First-principles data

formula	space group	experimental value	theory	remark	result
Mg₁₅AgSi₈O₃₂	C2/m	-	r2SCAN0	the magnetic order is undecided	largest atomic moment 0.54 μB; magnetisation 0.02 T
BiFe(BO3)2	R-3	-	r2SCAN+U	-	largest atomic moment 4.07 μB; magnetisation 0.00 T; lead of parallel spins over the best other order -9 meV per magnetic atom
Ir₇Cr	Fm3̄m	-	r2SCAN	-	largest atomic moment 2.61 μB; magnetisation 0.20 T; size of the spin polarisation at Fermi level 19 %; lead of parallel spins over the best other order 37 meV per magnetic atom
Fe₂Sr₃O₅	Immm	ordered moment = 2.76 μB (for Fe, 1.4 K, neutron powder diffraction)	r2SCAN+U	-	largest atomic moment 3.37 μB; magnetisation 0.00 T; lead of parallel spins over the best other order -105 meV per magnetic atom
TiScAs	P4/nmm	-	r2SCAN	the magnetic order is undecided	largest atomic moment 0.41 μB; magnetisation 0.00 T; size of the spin polarisation at Fermi level 0.00 %; lead of parallel spins over the best other order -2 meV per magnetic atom
Ta4H3Se2S6	P-6m2	-	r2SCAN	-	largest atomic moment 0.34 μB; magnetisation 0.00 T; lead of parallel spins over the best other order -29 meV per magnetic atom
CrPb₁₅Te₁₆	Im3̄m	-	HSEsol	-	largest atomic moment 3.97 μB; magnetisation 0.04 T
Y4Co4Ga	C2/m	-	r2SCAN+rVV10	the magnetic order is undecided	largest atomic moment 1.41 μB; magnetisation 0.00 T; size of the spin polarisation at Fermi level 0.00 %; lead of parallel spins over the best other order 0.0 meV per magnetic atom
Al₆CoFe₅	P2/m	-	r2SCAN	the magnetic order is undecided	largest atomic moment 2.22 μB; magnetisation 0.00 T; size of the spin polarisation at Fermi level 0.00 %; lead of parallel spins over the best other order -2 meV per magnetic atom
V₂HfO₆	C2/m	-	HSE06	the magnetic order is undecided	largest atomic moment 0.72 μB; magnetisation 0.00 T; lead of parallel spins over the best other order -1 meV per magnetic atom
AlRhFe₆	P4/mmm	-	r2SCAN	-	largest atomic moment 2.92 μB; magnetisation 2.02 T; size of the spin polarisation at Fermi level 27 %; lead of parallel spins over the best other order 138 meV per magnetic atom
V₂KTe₃	R3̄m	-	r2SCAN+rVV10	the magnetic order is undecided	largest atomic moment 2.43 μB; magnetisation 0.35 T; size of the spin polarisation at Fermi level 100 %; lead of parallel spins over the best other order 3 meV per magnetic atom